First-principles data

When B2CN (No. 115) is calculated with r2SCAN meta-GGA, the magnetic moment is 0.00 μB/atom.
We ran vdW-DF3-opt2 on Hg2NbF6 (No. 12) (without spin polarization) and found that its calculated band gap is 0.00 eV.
When pyrochlore Nd2Hf2O7 is calculated with r2SCAN meta-GGA (remark: 4f levels left out), the calculated band gap is 4.48 eV. Experimentally, it has a band gap of 5.0 eV (single crystal, ultraviolet absorption).
We ran r2SCAN meta-GGA on BaNi2Si2 (No. 139) and found that its share of sunlight that a flat surface absorbs is 44 %, its plasmonic quality −ε1/ε2 at 555 nm is 0.37, its reflectance at 555 nm is 44 %, its transmittance of daylight through a film 10 nm thick is 49 %, its contrast of the reflectance between polarisations at 555 nm is 16 points and its ratio of the second-greatest to the greatest of the three principal plasma energies is 1.
When AgGeBr3 (No. 161) is calculated with HSE06 hybrid DFT, the calculated least direct gap is 2.92 eV.
We ran r²SCAN+rVV10 on SrPb3GeSe5 (No. 8) and found that its calculated band gap is 1.18 eV.
When MgTi4C2S (P-6m2) is calculated with phonons alone in PBEsol, at 300 K, the mean free path of electrons at 300 K is 10.5 nm.
When Heusler LuNi2Sn is calculated with r2SCAN meta-GGA, the phonon-limited resistivity at 300 K along the best direction in r2SCAN is 46.18 μΩ cm.
We ran r²SCAN+rVV10 on LiBiSn2Te4 (C2/m) and found that its calculated least direct gap is 0.40 eV.
When K3Cu4S4 (C2/m) is calculated with r²SCAN+rVV10, the least plasma energy over polarisations is 0.15 eV, the share of sunlight that a flat surface absorbs is 75 %, the plasmonic quality −ε1/ε2 at 633 nm is 0.00 and the reflectance at 633 nm is 15 %.
When NaLi2PH2 (No. 26) is calculated with r2SCAN meta-GGA, the magnetic moment is 0.00 μB/atom.
We ran r2SCAN meta-GGA on NH4GaBr2 (No. 1) and found that its formation energy is -0.56 eV/atom.
When Ta3SbS4Cl2 (No. 12) is calculated with optB86b-vdW, the calculated band gap is 0.00 eV.
When Li2MgSiSe4 (No. 82) is calculated with r2SCAN meta-GGA, the highest vibration at Γ, without the longitudinal shift is 418 cm⁻¹, the strongest Raman line between 120 and 400 cm⁻¹ is 223 cm⁻¹, the scattering efficiency of the strongest Raman line between 120 and 400 cm⁻¹ is 309.5 10⁻⁹ per cm and steradian, the scattering efficiency of all the Raman lines between 120 and 400 cm⁻¹, longitudinal ones aside is 736.8 10⁻⁹ per cm and steradian and the share of the strongest Raman line between 120 and 400 cm⁻¹ in the spectrum's area is 36 %.
We ran r²SCAN+rVV10, from the optical spectrum on YTe2 (No. 129) and found that its plasma energy of the free electrons is 5.00 eV.
We ran r²SCAN+D4 on ZnZrN2 (R-3m) and found that its formation energy is -1.15 eV/atom.